compound, symmetry, system, theory, remark, enthalpy of formation [eV per atom], measured
Cd8SnSiGe2, I4/mmm, -, PET-OMat-S (machine-learned potential), -, 0.1, -
Si4 Ti3 V1, Pm, -, PET-OMAD-S (machine-learned potential), -, -0.8, -
Co2 Mg1 S2 Sn2, C2/m, -, PET-OMat-S (machine-learned potential), -, -0.2, -
Co1 Si1, P6_3/mmc, -, PBEsol, -, -0.5, "Co1 Si1 (P213): formation enthalpy = -100.3 kJ/mol, or -0.5198 eV/atom"
C5 O5 Sb6, Cm, -, LDA, -, 0.3, -
La5Sb3, P63/mcm, -, PBE, -, -1.0, "formation enthalpy = -853.7 kJ/mol (300 K, direct-reaction isoperibol calorimetry)"
Ga2 Se1 Te1, P-6m2, "P-6m2-ordered, unlike-pair fraction 35%", PBE+D3(BJ), -, -0.4, -
Cd5 Hg3 Te8, Cm, -, SCAN, doubtful: it includes the strain energy of another functional's geometry, -0.3, -
Al5 As6 In1, P3m1, -, rev-vdW-DF2, -, -0.4, -
S3 Ta1 Tl1, Pnma, -, MACE-MPA-0 (machine-learned potential), doubtful: it relaxed to a cell whose proportions differ from the given one's by over 8%, -0.8, -
Cd1 O2 Sn1, P4mm, -, PBE+D3(BJ), -, -1.0, -
Ba1 Ge1 P1 Pd2, P4mm, -, rVV10, -, -0.7, -
As1 Br1 Ga2, R3m, -, rev-vdW-DF2, -, -0.3, -
GdRu2Al10, Cmcm, -, PBE+U, -, -0.5, -
Co3 Fe4 Mn1 Pt2, Pm, -, PBE, -, -0.1, -
Pb2TiNbO6, P4/mmm, -, PBEsol, -, -2.2, -